[HSEsol] WTe₂, 2D sheet, +1% biaxial strain in its plane: theoretical band gap = 1.52 eV
[PBEsol] YAl2Si2 (space group P-3m1) (remark: doubtful): resistivity times mean free path, ρλ (along c) = 93.46 10⁻¹⁶ Ω m²
[EAM (force field)] Fe₂Co₃PdNi₂ (space group #25), +2.4% shear strain between [001] and [010]: energy relative to the unstrained cell = 2.038 meV/atom, shear stress = 2.320 GPa
[PBEsol] Ga₂Al₂GeO₈ (space group #12), +1% uniaxial strain along [010]: volume = 10.4 Å³/atom
[PBEsol] Sn₃SiGe₅C₉ (space group #157), -1% biaxial strain in the (0001) plane: volume = 12.8 Å³/atom
[PBE] Li2TaNbO6 (space group R3), +1.6% uniaxial strain along [0001], other dimensions held: theoretical band gap = 3.50 eV
[PBEsol] ζ-Ta₄C₃: volume = 12.1 Å³/atom
[PET-OMat-S (machine-learned potential)] GaInAlN₃ (space group #99): volume = 11.3 Å³/atom
[PET-OMAD-S (machine-learned potential)] In6P5As (space group Pm): lowest optical phonon at the zone centre (negative if imaginary) = 45.31 cm⁻¹
[r²SCAN] Ag₂La₂Si₃O₁₀ (space group #139): volume = 11.1 Å³/atom
[LDA] ordered Ba₀.₅Sr₀.₅Cl₂ (space group #123): bulk modulus = 48 GPa
[rev-vdW-DF2] MnNiP₂S₆ (space group #5), +2.4% biaxial strain in the (001) plane, other dimensions held: net magnetic moment = 0.30 μB/atom
[PBE+U] EuPdSi₃ (space group #65): formation energy = -0.47 eV/atom
[WC] WCrN (space group P4/nmm), on the lattice of NbCrN: density of states within about 0.2 eV of the Fermi level = 0.541 states/eV per atom
[PET-OMat-S (machine-learned potential)] Co₂Ni₃CuAl₆ (space group #8), -1.5% uniaxial strain along [001]: volume = 12.0 Å³/atom
[PET-OMat-S (machine-learned potential)] BiSbS3, sheet, +1.6% biaxial strain in its plane (remark: without LO-TO splitting): highest zone-center phonon frequency = 252 cm-1
[PBE] LiZnN (space group P4/nmm): volume = 10.5 Å³/atom; vs measured: LiZnN (F-43m): volume 9.67 Å³/atom (diffraction)
[AM05] hexagonal YAlO₃ (remark: doubtful: it includes the strain energy of another functional's geometry): energy relative to the Pm-3m structure = -30.35 meV/atom
[LDA] SnPd4Te5Se5 (space group P3m1) (remark: doubtful: it includes the strain energy of another functional's geometry): formation energy = -0.25 eV/atom
[LDA] PbTe (space group Fm-3m): hole mass (harmonic mean over directions) = 0.088 m_e; vs measured: hole mass 0.2 m_e (rock salt)
[HSE03] ordered In₀.₂₅Ga₀.₇₅P₀.₂₅As₀.₇₅ (space group #25), +3% uniaxial strain along [010]: theoretical band gap = 0.64 eV
[GFN1-xTB (tight binding)] GeSi7C8 (space group R3m): mean electron effective mass = 0.59 m_e
[GW (G0W0@PBE)] GaBAs₂ (space group #160), +1% biaxial strain in the (10-10) plane: theoretical smallest direct gap = 0.752 eV
[MACE-MPA-0 (machine-learned potential)] BaPtBi (space group #187), at 2 GPa: volume = 30.3 Å³/atom
[PBE0@PBE] LaLuAl₂O₆ (space group #123), at 6 GPa: theoretical smallest direct gap = 5.898 eV
[MACE-MPA-0 (machine-learned potential)] TiAl₃O₆ (space group #146), +2.25% biaxial strain in the (0001) plane: energy relative to the unstrained cell = 13.53 meV/atom, mean in-plane stress, positive in tension = 10.22 GPa
[PBE] BiFeO₃ (space group #160) (remark: not the ground state): volume = 12.6 Å³/atom; vs measured: BiFeO3 (R3c): volume 12.46 Å³/atom (298 K, diffraction)
[LDA] hexagonal antiperovskite NaBa₃N, -3% biaxial strain in the (10-10) plane: density of states within about 0.2 eV of the Fermi level = 0.630 states/eV per atom, energy relative to the unstrained cell = 6.331 meV/atom, mean in-plane stress, positive in tension = -0.998 GPa
[PBE+D3(BJ)] SnSSe (space group #156), +2.4% uniaxial strain along [1-100]: mean electron effective mass = 0.32 m_e
[PBEsol] ThFe₂ (space group #227), at 12 GPa: volume = 14.6 Å³/atom; vs measured: ThFe2 (I4/mmm) at ambient pressure: volume 26.69 Å³/atom (diffraction)
[PBEsol] PbRu₂SnO₆ (space group #123), at 2 GPa: volume = 12.0 Å³/atom
[PET-MAD-S 1.6+D3(BJ) (machine-learned potential)] LiNbO3-type LiTaO₃, -1.5% uniaxial strain along [11-20] (remark: without LO-TO splitting): highest zone-center phonon frequency = 916 cm-1